Calculated properties

Within r2SCAN+U, CrTi2O5 (space group P-1) (remark: without scattering by spins) is found to have a BTE-calculated LTC along the a axis at 300 K using r2SCAN+U of 14.88 W/(m·K), a lattice thermal conductivity along the b axis at 300 K (BTE, r2SCAN+U) of 13.78 W/(m·K), a κL along c at 300 K (r2SCAN+U, phonon BTE) of 14.49 W/(m·K), a lattice thermal conductivity along the most conductive direction at 300 K (BTE, r2SCAN+U) of 15.62 W/(m·K) and a κl,avg (300 K, isotopically pure, BTE, r²SCAN+U) of 14.26 W/(m·K).
Within r2SCAN+U, Ni4TiGeO8 (space group F-43m, cubic) (remark: without scattering by spins) is found to have a BTE-calculated LTC along the a axis at 300 K using r2SCAN+U of 26.38 W/(m·K), a lattice thermal conductivity along the b axis at 300 K (BTE, r2SCAN+U) of 26.38 W/(m·K), a κL along c at 300 K (r2SCAN+U, phonon BTE) of 26.38 W/(m·K), a lattice thermal conductivity along the most conductive direction at 300 K (BTE, r2SCAN+U) of 26.38 W/(m·K) and a κl,avg (300 K, isotopically pure, BTE, r²SCAN+U) of 26.96 W/(m·K).
SrMn2O(PO4)2 (space group C2, monoclinic) was studied in r2SCAN+U (remark: without scattering by spins), where its BTE-calculated LTC along the a axis at 300 K using r2SCAN+U equals 3.45 W/(m·K), its lattice thermal conductivity along the b axis at 300 K (BTE, r2SCAN+U) equals 2.21 W/(m·K), its κL along c at 300 K (r2SCAN+U, phonon BTE) equals 1.26 W/(m·K), its lattice thermal conductivity along the most conductive direction at 300 K (BTE, r2SCAN+U) equals 3.47 W/(m·K) and its κl,avg (300 K, isotopically pure, BTE, r²SCAN+U) equals 2.29 W/(m·K).
pseudobrookite cobalt dititanate was studied in r2SCAN+U (remark: without scattering by spins), where its BTE-calculated LTC along the a axis at 300 K using r2SCAN+U equals 9.33 W/(m·K), its lattice thermal conductivity along the b axis at 300 K (BTE, r2SCAN+U) equals 8.62 W/(m·K), its κL along c at 300 K (r2SCAN+U, phonon BTE) equals 8.32 W/(m·K), its lattice thermal conductivity along the most conductive direction at 300 K (BTE, r2SCAN+U) equals 9.33 W/(m·K) and its κl,avg (300 K, isotopically pure, BTE, r²SCAN+U) equals 8.77 W/(m·K). Measurements on it find a thermal conductivity of 3.045 W/(m K) (polycrystal, 295 K, transient plane source).
Within r2SCAN+U, Fe2GeO5 (space group P-1, triclinic) (remark: without scattering by spins) is found to have a BTE-calculated LTC along the a axis at 300 K using r2SCAN+U of 9.04 W/(m·K), a lattice thermal conductivity along the b axis at 300 K (BTE, r2SCAN+U) of 7.34 W/(m·K), a κL along c at 300 K (r2SCAN+U, phonon BTE) of 8.63 W/(m·K), a lattice thermal conductivity along the most conductive direction at 300 K (BTE, r2SCAN+U) of 9.94 W/(m·K) and a κl,avg (300 K, isotopically pure, BTE, r²SCAN+U) of 8.33 W/(m·K).
Mg2CoNb2O8 (space group C2/c, monoclinic) was studied in r2SCAN+U (remark: without scattering by spins), where its BTE-calculated LTC along the a axis at 300 K using r2SCAN+U equals 4.60 W/(m·K), its lattice thermal conductivity along the b axis at 300 K (BTE, r2SCAN+U) equals 4.81 W/(m·K), its κL along c at 300 K (r2SCAN+U, phonon BTE) equals 6.29 W/(m·K), its lattice thermal conductivity along the most conductive direction at 300 K (BTE, r2SCAN+U) equals 6.41 W/(m·K) and its κl,avg (300 K, isotopically pure, BTE, r²SCAN+U) equals 5.24 W/(m·K).
Within r2SCAN+U, HoVO3 (space group Pnma, orthorhombic) (remark: without scattering by spins) is found to have a BTE-calculated LTC along the a axis at 300 K using r2SCAN+U of 7.20 W/(m·K), a lattice thermal conductivity along the b axis at 300 K (BTE, r2SCAN+U) of 6.19 W/(m·K), a κL along c at 300 K (r2SCAN+U, phonon BTE) of 6.37 W/(m·K), a lattice thermal conductivity along the most conductive direction at 300 K (BTE, r2SCAN+U) of 7.20 W/(m·K) and a κl,avg (300 K, isotopically pure, BTE, r²SCAN+U) of 6.60 W/(m·K).
Within r2SCAN+U, ilmenite-type manganese metagermanate (space group R-3, rhombohedral) (remark: without scattering by spins) is found to have a BTE-calculated LTC along the a axis at 300 K using r2SCAN+U of 11.88 W/(m·K), a lattice thermal conductivity along the b axis at 300 K (BTE, r2SCAN+U) of 11.88 W/(m·K), a κL along c at 300 K (r2SCAN+U, phonon BTE) of 8.15 W/(m·K), a lattice thermal conductivity along the most conductive direction at 300 K (BTE, r2SCAN+U) of 11.88 W/(m·K) and a κl,avg (300 K, isotopically pure, BTE, r²SCAN+U) of 10.72 W/(m·K).
BaCaCu2O4 (space group P4/mmm, tetragonal) was studied in r2SCAN+U (remark: without scattering by spins), where its BTE-calculated LTC along the a axis at 300 K using r2SCAN+U equals 7.60 W/(m·K), its lattice thermal conductivity along the b axis at 300 K (BTE, r2SCAN+U) equals 7.60 W/(m·K), its κL along c at 300 K (r2SCAN+U, phonon BTE) equals 3.00 W/(m·K), its lattice thermal conductivity along the most conductive direction at 300 K (BTE, r2SCAN+U) equals 7.60 W/(m·K) and its κl,avg (300 K, isotopically pure, BTE, r²SCAN+U) equals 6.14 W/(m·K).
zincblende cobalt(II) oxide was studied in r2SCAN+U+rVV10 (remark: without scattering by spins), where its BTE-calculated LTC along the a axis at 300 K using r2SCAN+U equals 68.66 W/(m·K), its lattice thermal conductivity along the b axis at 300 K (BTE, r2SCAN+U) equals 68.66 W/(m·K), its κL along c at 300 K (r2SCAN+U, phonon BTE) equals 68.66 W/(m·K), its κl,avg (300 K, isotopically pure, BTE, r²SCAN+U) equals 68.71 W/(m·K) and its lattice thermal conductivity along the most conductive direction at 300 K (BTE, r2SCAN+U) equals 68.66 W/(m·K).
CaNb4VO12 (space group P1, triclinic) was studied in r2SCAN+U (remark: without scattering by spins), where its BTE-calculated LTC along the a axis at 300 K using r2SCAN+U equals 4.06 W/(m·K), its lattice thermal conductivity along the b axis at 300 K (BTE, r2SCAN+U) equals 3.70 W/(m·K), its κL along c at 300 K (r2SCAN+U, phonon BTE) equals 2.78 W/(m·K), its lattice thermal conductivity along the most conductive direction at 300 K (BTE, r2SCAN+U) equals 4.17 W/(m·K) and its κl,avg (300 K, isotopically pure, BTE, r²SCAN+U) equals 3.51 W/(m·K).
Within r2SCAN+U, hollandite titanium dioxide is found to have a BTE-calculated LTC along the a axis at 300 K using r2SCAN+U of 4.53 W/(m·K), a lattice thermal conductivity along the b axis at 300 K (BTE, r2SCAN+U) of 4.53 W/(m·K), a κL along c at 300 K (r2SCAN+U, phonon BTE) of 9.10 W/(m·K), a lattice thermal conductivity along the most conductive direction at 300 K (BTE, r2SCAN+U) of 9.10 W/(m·K), a phonon mean free path at 50% cumulative lattice thermal conductivity at 300 K (BTE, r2SCAN+U) of 35.1 nm and a κl,avg (300 K, isotopically pure, BTE, r²SCAN+U) of 6.07 W/(m·K). In the lab, TiO2 (phase not stated) shows a thermal conductivity of 0.088 W/(cm K) (in the basal plane, 293 K). In the lab, TiO2 (rutile, P42/mnm) shows a thermal conductivity of 12.85 W/(m K) (single crystal, along c, 300 K).
Within r2SCAN+U, Cu3ZnV4O14 (space group P1) (remark: without scattering by spins) is found to have a BTE-calculated LTC along the a axis at 300 K using r2SCAN+U of 1.43 W/(m·K), a lattice thermal conductivity along the b axis at 300 K (BTE, r2SCAN+U) of 1.50 W/(m·K), a κL along c at 300 K (r2SCAN+U, phonon BTE) of 1.71 W/(m·K), a lattice thermal conductivity along the most conductive direction at 300 K (BTE, r2SCAN+U) of 1.79 W/(m·K) and a κl,avg (300 K, isotopically pure, BTE, r²SCAN+U) of 1.48 W/(m·K).
Within r2SCAN+U, Gd2MoO6 (space group C2/c) (remark: without scattering by spins) is found to have a BTE-calculated LTC along the a axis at 300 K using r2SCAN+U of 2.49 W/(m·K), a lattice thermal conductivity along the b axis at 300 K (BTE, r2SCAN+U) of 2.32 W/(m·K), a κL along c at 300 K (r2SCAN+U, phonon BTE) of 3.25 W/(m·K), a lattice thermal conductivity along the most conductive direction at 300 K (BTE, r2SCAN+U) of 3.31 W/(m·K) and a κl,avg (300 K, isotopically pure, BTE, r²SCAN+U) of 2.72 W/(m·K).
Co3(P2O7)2 (space group P21/c) was studied in r2SCAN+U (remark: without scattering by spins), where its BTE-calculated LTC along the a axis at 300 K using r2SCAN+U equals 2.31 W/(m·K), its lattice thermal conductivity along the b axis at 300 K (BTE, r2SCAN+U) equals 1.34 W/(m·K), its κL along c at 300 K (r2SCAN+U, phonon BTE) equals 2.36 W/(m·K), its lattice thermal conductivity along the most conductive direction at 300 K (BTE, r2SCAN+U) equals 2.45 W/(m·K) and its κl,avg (300 K, isotopically pure, BTE, r²SCAN+U) equals 2.02 W/(m·K).
iron cobaltite (space group Imma, orthorhombic) was studied in r2SCAN+U (remark: without scattering by spins), where its BTE-calculated LTC along the a axis at 300 K using r2SCAN+U equals 32.58 W/(m·K), its lattice thermal conductivity along the b axis at 300 K (BTE, r2SCAN+U) equals 31.53 W/(m·K), its κL along c at 300 K (r2SCAN+U, phonon BTE) equals 31.02 W/(m·K), its lattice thermal conductivity along the most conductive direction at 300 K (BTE, r2SCAN+U) equals 32.58 W/(m·K) and its κl,avg (300 K, isotopically pure, BTE, r²SCAN+U) equals 31.77 W/(m·K).
Within r2SCAN+U+rVV10, ZrGeO3 (space group R-3) is found to have a BTE-calculated LTC along the a axis at 300 K using r2SCAN+U of 8.44 W/(m·K), a lattice thermal conductivity along the b axis at 300 K (BTE, r2SCAN+U) of 8.44 W/(m·K), a κL along c at 300 K (r2SCAN+U, phonon BTE) of 2.25 W/(m·K), a four-phonon contribution to the total scattering rate of heat-carrying phonons at 300 K (BTE, r2SCAN+U) of 5.8 %, a phonon mean free path at 50% cumulative lattice thermal conductivity at 300 K (BTE, r2SCAN+U) of 58.3 nm and a κl,avg (300 K, isotopically pure, BTE, r²SCAN+U) of 6.44 W/(m·K).
Within r2SCAN+U, LaCrTeO6 (space group P-31c, trigonal) (remark: without scattering by spins) is found to have a BTE-calculated LTC along the a axis at 300 K using r2SCAN+U of 8.61 W/(m·K), a lattice thermal conductivity along the b axis at 300 K (BTE, r2SCAN+U) of 8.61 W/(m·K), a κL along c at 300 K (r2SCAN+U, phonon BTE) of 6.26 W/(m·K), a lattice thermal conductivity along the most conductive direction at 300 K (BTE, r2SCAN+U) of 8.61 W/(m·K) and a κl,avg (300 K, isotopically pure, BTE, r²SCAN+U) of 7.88 W/(m·K).
Zn2Ti3O8 (space group P4332, cubic) was studied in r2SCAN+U, where its BTE-calculated LTC along the a axis at 300 K using r2SCAN+U equals 8.96 W/(m·K), its lattice thermal conductivity along the b axis at 300 K (BTE, r2SCAN+U) equals 8.96 W/(m·K), its κL along c at 300 K (r2SCAN+U, phonon BTE) equals 8.96 W/(m·K), its lattice thermal conductivity along the most conductive direction at 300 K (BTE, r2SCAN+U) equals 8.96 W/(m·K), its phonon mean free path at 50% cumulative lattice thermal conductivity at 300 K (BTE, r2SCAN+U) equals 154.6 nm and its κl,avg (300 K, isotopically pure, BTE, r²SCAN+U) equals 9.01 W/(m·K).
NiTi2O2(PO4)2 (space group P21/c, monoclinic) was studied in r2SCAN+U (remark: without scattering by spins), where its BTE-calculated LTC along the a axis at 300 K using r2SCAN+U equals 6.34 W/(m·K), its lattice thermal conductivity along the b axis at 300 K (BTE, r2SCAN+U) equals 5.76 W/(m·K), its κL along c at 300 K (r2SCAN+U, phonon BTE) equals 5.53 W/(m·K), its lattice thermal conductivity along the most conductive direction at 300 K (BTE, r2SCAN+U) equals 6.95 W/(m·K) and its κl,avg (300 K, isotopically pure, BTE, r²SCAN+U) equals 6.08 W/(m·K).
MnPt3O6 (space group Cmmm) was studied in r2SCAN+U (remark: without scattering by spins), where its BTE-calculated LTC along the a axis at 300 K using r2SCAN+U equals 30.83 W/(m·K), its lattice thermal conductivity along the b axis at 300 K (BTE, r2SCAN+U) equals 23.34 W/(m·K), its κL along c at 300 K (r2SCAN+U, phonon BTE) equals 40.66 W/(m·K), its lattice thermal conductivity along the most conductive direction at 300 K (BTE, r2SCAN+U) equals 40.66 W/(m·K) and its κl,avg (300 K, isotopically pure, BTE, r²SCAN+U) equals 31.84 W/(m·K).
Li5NiMn2O8 (space group C2/m, monoclinic) was studied in r2SCAN+U (remark: without scattering by spins), where its BTE-calculated LTC along the a axis at 300 K using r2SCAN+U equals 4.69 W/(m·K), its lattice thermal conductivity along the b axis at 300 K (BTE, r2SCAN+U) equals 5.63 W/(m·K), its κL along c at 300 K (r2SCAN+U, phonon BTE) equals 3.94 W/(m·K), its lattice thermal conductivity along the most conductive direction at 300 K (BTE, r2SCAN+U) equals 5.63 W/(m·K) and its κl,avg (300 K, isotopically pure, BTE, r²SCAN+U) equals 4.61 W/(m·K).
Within r2SCAN+U, Cr2O3(PO4) (space group P21, monoclinic) (remark: without scattering by spins) is found to have a BTE-calculated LTC along the a axis at 300 K using r2SCAN+U of 3.04 W/(m·K), a lattice thermal conductivity along the b axis at 300 K (BTE, r2SCAN+U) of 1.95 W/(m·K), a κL along c at 300 K (r2SCAN+U, phonon BTE) of 3.12 W/(m·K), a lattice thermal conductivity along the most conductive direction at 300 K (BTE, r2SCAN+U) of 3.68 W/(m·K) and a κl,avg (300 K, isotopically pure, BTE, r²SCAN+U) of 2.55 W/(m·K).
Within r2SCAN+U, LaMoO3 (space group Pnma, orthorhombic) (remark: without scattering by spins) is found to have a BTE-calculated LTC along the a axis at 300 K using r2SCAN+U of 5.28 W/(m·K), a lattice thermal conductivity along the b axis at 300 K (BTE, r2SCAN+U) of 5.01 W/(m·K), a κL along c at 300 K (r2SCAN+U, phonon BTE) of 5.41 W/(m·K), a lattice thermal conductivity along the most conductive direction at 300 K (BTE, r2SCAN+U) of 5.41 W/(m·K) and a κl,avg (300 K, isotopically pure, BTE, r²SCAN+U) of 5.28 W/(m·K).